Simulation summary

Q: What does AM05 give for HfSn3S6Se2 in No. 12 (remark: doubtful: it includes the strain energy of another functional's geometry)?
A: The ΔH_f is -0.59 eV atom⁻¹.

Task: estimate the MACE-MPA-0 (machine-learned potential) result for Sr3CaS3O in No. 123.
Answer: ΔH_f -2.17 eV atom⁻¹

Q: What does rSCAN give for C15 ZrCo2 in No. 227 (remark: doubtful: it includes the strain energy of another functional's geometry)?
A: The ΔH_f is -0.17 eV atom⁻¹.
Experiment gives it a formation enthalpy of -107 kJ/mol (298 K, direct synthesis calorimetry).

Q: What does r2SCAN-L give for TaPt3Zn2 in P4/mmm?
A: The ΔH_f is -0.60 eV atom⁻¹.

Task: estimate the SOGGA result for Cu4P in No. 87.
Answer: ΔH_f -0.03 eV atom⁻¹

Q: What does r2SCAN+rVV10 give for Cu2ZnSiS3Te in No. 8?
A: The ΔH_f is -0.56 eV atom⁻¹.

Q: What does r2SCAN+SOC give for KLaIn2I5Cl in P1 (remark: doubtful: it includes the strain energy of another functional's geometry)?
A: The ΔH_f is -1.46 eV atom⁻¹.

Q: What does r²SCAN give for CdHg2ZnTe4 in No. 156?
A: The ΔH_f is -0.36 eV atom⁻¹.

Q: What does optB88-vdW give for BaSrNi2Ru2Ge4 in No. 21 (remark: doubtful: it includes the strain energy of another functional's geometry)?
A: The ΔH_f is -0.48 eV atom⁻¹.

Task: estimate the r²SCAN result for AgBSnO4 in No. 82.
Answer: ΔH_f -1.58 eV atom⁻¹

Q: What does r²SCAN give for Co3Ga2Ge2 in No. 71?
A: The ΔH_f is -0.08 eV atom⁻¹.

Task: estimate the r²SCAN result for K2AlO2F in No. 164.
Answer: ΔH_f -2.58 eV atom⁻¹

Q: What does r²SCAN give for VW3 in No. 225?
A: The ΔH_f is -0.09 eV atom⁻¹.

Q: What does r²SCAN give for Fr2SbIBr4 in I4mm?
A: The ΔH_f is -1.44 eV atom⁻¹.

Q: What does PET-MAD-S 1.6 (machine-learned potential) give for Ti3Ru4Cu in No. 166?
A: The ΔH_f is -0.56 eV atom⁻¹.

Task: estimate the HSE06 result for Mg3Sc3Pt2 in No. 189.
Answer: ΔH_f -0.77 eV atom⁻¹

Task: estimate the HSE06 result for Ru4PtNi in No. 65.
Answer: ΔH_f 0.10 eV atom⁻¹

Task: estimate the LDA result for Ga4SnO8 in No. 12 (remark: doubtful: it includes the strain energy of another functional's geometry).
Answer: ΔH_f -2.05 eV atom⁻¹

Q: What does PET-OMat-S (machine-learned potential) give for SnGeAs2 in I-42d (remark: doubtful: it relaxed to a cell whose proportions differ from the given one's by over 8%)?
A: The ΔH_f is 0.13 eV atom⁻¹.

Q: What does r²SCAN give for K2TlPO4 in Imm2?
A: The ΔH_f is -2.14 eV atom⁻¹.

Q: What does LDA give for MgHg2ZnTe4 in No. 160?
A: The ΔH_f is -0.36 eV atom⁻¹.

Task: estimate the GGA-PBEsol result for Mg4ZnCdO6 in No. 12.
Answer: ΔH_f -2.21 eV atom⁻¹

Task: estimate the GGA-PBEsol result for VRu2Si in No. 123.
Answer: ΔH_f -0.54 eV atom⁻¹

Q: What does HSE06 give for AlBNP in No. 26 (remark: doubtful: it includes the strain energy of another functional's geometry)?
A: The ΔH_f is -0.64 eV atom⁻¹.

Q: What does GGA-PBEsol give for PbCd2Se2S in No. 8?
A: The ΔH_f is -0.47 eV atom⁻¹.

Q: What does HSE06 give for SrMo2Si2C in P4/mmm?
A: The ΔH_f is -0.29 eV atom⁻¹.

Task: estimate the LDA result for TaWN2 in No. 157 (remark: doubtful: it includes the strain energy of another functional's geometry).
Answer: ΔH_f -1.19 eV atom⁻¹

Task: estimate the r²SCAN result for In4GaPAs4 in No. 160.
Answer: ΔH_f -0.39 eV atom⁻¹

Task: estimate the HSE06 result for TiWPt6 in P-6m2.
Answer: ΔH_f -0.65 eV atom⁻¹

Q: What does GGA-PBEsol give for ZrTiSi in No. 189?
A: The ΔH_f is -0.86 eV atom⁻¹.

Q: What does GGA-PBEsol give for BaSrPd2Al4 in No. 38?
A: The ΔH_f is -0.60 eV atom⁻¹.

Q: What does HSE06 give for Mo2VC2 in No. 166?
A: The ΔH_f is -0.27 eV atom⁻¹.